Calculated properties

Ca$_{2}$ZnO$_{3}$ (space group Immm)
functional: LDA+U
volume: 11.8 Å^3/atom

Co$_{2}$Cu$_{2}$Ni (space group C2/m)
functional: EAM (force field)
volume: 11.3 Å^3/atom

VSnO4 (space group Cmmm)
functional: HISS
volume: 10.6 Å^3/atom

CdHgZn$_{2}$Te$_{4}$ (space group Pm)
functional: Stillinger-Weber (force field)
volume: 30.9 Å^3/atom

SrNiZnGe2 (space group F222)
functional: HSE06
volume: 18.7 Å^3/atom

Ni$_{3}$Fe$_{4}$Cu (space group Cmmm)
functional: PBEsol
volume: 10.9 Å^3/atom

tetragonal BiOCl
functional: r²SCAN+D3(BJ)
volume: 18.6 Å^3/atom
experiment: volume 18.59 Å³/atom (diffraction)

MgZnSiO$_{4}$ (space group Cm)
functional: PBEsol
volume: 11.2 Å^3/atom

InAl$_{3}$Sb$_{4}$ (space group R3m)
functional: PET-OMAD-S+D3(BJ) (machine-learned potential)
volume: 29.4 Å^3/atom

Ag$_{4}$In (space group I4/m)
functional: PBEsol
volume: 17.5 Å^3/atom

Fe$_{7}$Ga$_{3}$ (space group C2/m)
functional: r2SCAN
volume: 12.3 Å^3/atom

Cr$_{3}$FeCo$_{8}$ (space group Cm)
functional: MEAM (force field)
volume: 11.2 Å^3/atom

BaV2O6 (space group C2/m)
functional: PBEsol
volume: 17.9 Å^3/atom

CaAg$_{2}$GaS$_{4}$ (space group I-42m)
functional: PBEsol
volume: 20.1 Å^3/atom

HfNiGe (space group Pnma)
functional: PBEsol
volume: 14.9 Å^3/atom

Ca$_{2}$LaIr (space group Pnma)
functional: PET-MAD-S 1.6 (machine-learned potential)
volume: 30.0 Å^3/atom

Mo$_{2}$Fe (space group Fmmm)
functional: r2SCAN
remark: doubtful: the cells may differ in a second way, such as a distortion that only some of them made, so their differences needn't come from the stated change
volume: 13.8 Å^3/atom

ZrPtSe3Te (space group Cm)
functional: rev-vdW-DF2
volume: 24.6 Å^3/atom

Hf$_{4}$TaMo$_{3}$Nb$_{4}$ (space group I4mm)
functional: PET-OMat-S (machine-learned potential)
volume: 18.9 Å^3/atom

TaNb3S10 (space group P1)
functional: PET-OMAD-S (machine-learned potential)
volume: 20.4 Å^3/atom

KBa2BiO5 (space group Immm)
functional: MACE-MPA-0 (machine-learned potential)
volume: 19.9 Å^3/atom

Hf$_{3}$ZrMn$_{4}$Rh$_{4}$Ge$_{4}$ (space group P-43m)
functional: r2SCAN
volume: 14.5 Å^3/atom

D019 WIr$_{3}$
functional: r2SCAN
volume: 14.4 Å^3/atom
experiment: volume 14.35 Å³/atom (diffraction)

Al$_{3}$GaP$_{4}$S$_{12}$Se$_{4}$ (space group P1)
functional: PET-MAD-S 1.6+D3(BJ) (machine-learned potential)
volume: 23.1 Å^3/atom

CaNi$_{2}$Ga (space group P6$_{3}$/mmc)
functional: r²SCAN+rVV10
volume: 17.5 Å^3/atom

PbSnPo$_{2}$ (space group R-3m)
functional: HSE06
volume: 35.5 Å^3/atom

NbMo$_{2}$ (space group I4/mmm)
functional: PET-OMat-S (machine-learned potential)
volume: 16.6 Å^3/atom

Bi$_{2}$Se$_{2}$Te (space group Immm)
functional: PET-OMat-S+D3(BJ) (machine-learned potential)
remark: doubtful: it relaxed to a cell whose proportions differ from the given one's by over 8%
volume: 32.7 Å^3/atom
experiment: Bi2Se2Te (R-3m): volume 29.43 Å³/atom (diffraction)

Cd$_{5}$SeTe$_{4}$ (space group I-4m2)
functional: PBEsol
volume: 33.0 Å^3/atom

Nb12Bi3Sb (space group Fm-3)
functional: PET-MAD-S 1.6 (machine-learned potential)
volume: 19.0 Å^3/atom

Ti$_{6}$V$_{2}$FePt$_{3}$N$_{3}$ (space group C2/m)
functional: r2SCAN
volume: 13.1 Å^3/atom

tetragonal TbRu2P2 (space group I4/mmm, no. 139)
functional: PET-OMat-S (machine-learned potential)
volume: 15.8 Å^3/atom